crystal	space group	system	method	remark	result	observed
W2NiPt	P4/mmm	-	r²SCAN	-	density of states within about 0.4 eV of the Fermi level 0.799 states/eV per atom; energy relative to the Pmmm order 2.690 meV/atom	-
orthorhombic InGa4P2Sb3	Imm2	-	r²SCAN	-	energy of formation -0.26 eV per atom	-
orthorhombic Sn4S3Te	Amm2	+1.6% biaxial strain in the (100) plane	SevenNet-0 (machine-learned potential)	-	energy relative to the unstrained cell 2.389 meV/atom; mean in-plane stress, positive in tension 0.831 GPa	-
delta-tungsten mononitride	P-6m2	-	optB88-vdW	-	density of states within about 0.2 eV of the Fermi level 0.527 states/eV per atom; mean Fermi velocity 6.919 10⁵ m/s	-
tetragonal TiTa4Cr5	P4/mmm	-	PET-OMat-S (machine-learned potential)	-	elastic constant C44 43.96 GPa; Poisson's ratio (Hill average) 0.364; longitudinal speed of sound in a polycrystal 4.722 km/s; transverse speed of sound in a polycrystal 2.182 km/s; elastic Debye temperature 298.1 K	-
tetragonal VMnPt4Al2	P4mm	-	HSE06	-	net moment 0.00 μB per atom	-
CuBiO2	P63/mmc	-	PBEsol	-	hole mass (harmonic mean over directions) 1.528 m_e; shear modulus (Hill average) 18.59 GPa; Young's modulus (Hill average) 52.72 GPa; elastic constant C11 135.4 GPa; elastic constant C12 70.94 GPa	-
trigonal ZnHg4S5	P3m1	-	PET-OMAD-S (machine-learned potential)	-	shear modulus (Hill average) 15.46 GPa; Young's modulus (Hill average) 42.68 GPa; elastic constant C11 75.76 GPa; elastic constant C12 49.34 GPa; elastic constant C13 45.20 GPa; elastic constant C33 108.7 GPa	-
tetragonal MgCd2Sn3O6	P4mm	-	rev-vdW-DF2	doubtful: the gap is so narrow that the bands may be inverted	hole mass (harmonic mean over directions) 1.202 m_e	-
trigonal Nb2TiTaC4	P3m1	-	vdW-DF3-opt2	doubtful	density of states within about 0.2 eV of the Fermi level 0.466 states/eV per atom	-
IrAlO4	I41md	-	optB88-vdW	-	density of states within about 0.4 eV of the Fermi level 0.324 states/eV per atom	-
trigonal TaMo2Si2C5	P3m1	-	LDA	-	density of states within about 0.2 eV of the Fermi level 0.460 states/eV per atom	-
C2F6Br5SeTa	Cmc21	-	PET-MAD-S 1.6+D3(BJ) (machine-learned potential)	-	volume 23.3 Å³ per atom	-
orthorhombic CdZnTe2	Pna2_1	-2.4% uniaxial strain along [001]	r²SCAN	-	longest distance from Cd to its first shell of neighbours 2.835 Å; mean transverse strain 0.635 %	-
3C-silicon carbide	-	-1% biaxial strain in the (111) plane	MEAM (force field)	-	energy relative to the unstrained cell 2.991 meV/atom; mean in-plane stress, positive in tension -4.678 GPa	-
tetragonal NiAg7	I4/mmm	-	optB86b-vdW	-	energy of formation 0.08 eV per atom	-
tetragonal Sc4ZrFe5	P4/mmm	-	MS-PBEl	-	density of states within about 0.2 eV of the Fermi level 1.362 states/eV per atom; spin polarisation near the Fermi level -57.04 %; largest spin moment on one atom 2.229 μB	-
rhombohedral ZnMn2SnO6	R3	spins alternating (0001) planes	r²SCAN	-	net moment 0.20 μB per atom	-
orthorhombic Fe2NiRhGe8	Immm	-	PBEsol	-	net moment 0.12 μB per atom	-
α′-Ag3In	Pm-3m	+2.4% uniaxial strain along [110], other dimensions held	LDA (VWN)	-	density of states within about 0.2 eV of the Fermi level 0.304 states/eV per atom; mean Fermi velocity 12.11 10⁵ m/s	-
Co2AlGe	Fm-3m	-	BEEF-vdW	-	elastic constant C12 128.0 GPa; elastic constant C44 93.85 GPa; largest spin moment on one atom 0.657 μB; Poisson's ratio (Hill average) 0.298; longitudinal speed of sound in a polycrystal 6.006 km/s; transverse speed of sound in a polycrystal 3.224 km/s	-
Ni4Au3	I4/mmm	no spin	HSE06	doubtful: it includes the strain energy of another functional's geometry	energy relative to the ferromagnetic start 375.0 meV per Ni atom	-
La3Mg4Lu	P4/mmm	-	PBEsol	-	density 5.018 g/cm³; mean distance to the nearest neighbour 3.310 Å; lattice constant a 3.831 Å; mean distance from the Lu site to its 8 nearest neighbours 3.208 Å	-
Co2CuAl4	C2/m	-	r2SCAN+rVV10	doubtful: it includes the strain energy of another functional's geometry	energy of formation -0.11 eV per atom	-
monoclinic Cu2Mn2TeO6	C2/m	-	r²SCAN	not the ground state	volume 13.9 Å³ per atom	-
trigonal Sc2In3AlN6	P3m1	+2.4% biaxial strain in the (0001) plane	HSE06	-	strain normal to the (0001) plane -1.081 %	-
trigonal CsGeBiCl6	P312	-	PBEsol	-	mean electron mass 0.80 electron masses	-
rhombohedral H6NiO3F3	R3m	-	r²SCAN	doubtful: it includes the strain energy of another functional's geometry	energy of formation -1.36 eV per atom	-
tetragonal Mn2IrRh2PtAl2	P-4m2	-	PBEsol	-	bulk modulus 219 GPa	-
monoclinic K2PbCl4 (potassium tetrachloroplumbate(II))	C2/m	-1.6% biaxial strain in the (001) plane	r²SCAN	-	volume 30.7 Å³ per atom	-
beta-magnesium orthosilicate	-	at 5 GPa	PBEsol	-	volume 9.4 Å³ per atom	Mg2SiO4 (Imma) at ambient pressure: volume 9.63 Å³/atom (diffraction)
orthorhombic Cu2Ag3Sn	Cmmm	-	PBEsol	without LO-TO splitting	top optical phonon 175 cm⁻¹	-